Simulation summary

CuNbO3 [C2/m, no. 12], biaxially strained by -1.5% in the (100) plane by HSE => calculated smallest direct gap 2.412 eV, energy relative to the unstrained cell 2.015 meV/atom, mean in-plane stress, positive in tension -1.494 GPa [observed: unstrained CuNbO3 (C2/m): smallest direct gap 2.09 eV (powder, diffuse reflectance)]
ordered Cd0.75Zn0.25O [P-43m, no. 215], biaxially strained by +0.5% in the (110) plane by HISS => calculated smallest direct gap 2.019 eV, energy relative to the unstrained cell 0.379 meV/atom, mean in-plane stress, positive in tension 0.818 GPa [observed: unstrained Cd0.75Zn0.25O (alloy, Fm-3m): optical gap 2.8 eV]
SiP [C2/m, no. 12], +3% strain applied along the [010] axis by LC-ωPBE => calculated smallest direct gap 5.563 eV [observed: unstrained SiP (Cmc21): band gap 1.71 eV]
GeSiN2O [Cm], +0.5% biaxial strain in the (001) plane by TASK => calculated smallest direct gap 5.458 eV
1T-TiS2, under uniaxial strain of +2% in the [11-20] direction, other dimensions fixed by HSE06+D3(BJ) => calculated smallest direct gap 0.969 eV, energy relative to the unstrained cell 3.769 meV/atom, uniaxial stress, positive in tension 3.299 GPa
Al4SiC4 [P63mc], +0.75% biaxial strain in the (0001) plane by r²SCAN => calculated smallest direct gap 2.152 eV [observed: unstrained Al4SiC4 (hexagonal wurtzite-type Al4SiC4, P63mc): smallest direct gap 3.2 eV (phase modulated spectroscopic ellipsometry)]
SrGaPO [P3m1, no. 156] by LDA => calculated smallest direct gap 1.905 eV
RbLiCdO2 [C2/m], +1% biaxial strain in the (001) plane by LDA => calculated smallest direct gap 1.245 eV
GeTiO4 [Pmc21, no. 26] by SCAN0 => calculated smallest direct gap 5.874 eV
In2Ga2AlAs5 [R3m, no. 160] by evGW0@r²SCAN => calculated smallest direct gap 0.948 eV
AlB4N3P2 [Imm2] by PBE0 => calculated smallest direct gap 2.484 eV
NaScCdF6 [P3] by r²SCAN => calculated smallest direct gap 6.169 eV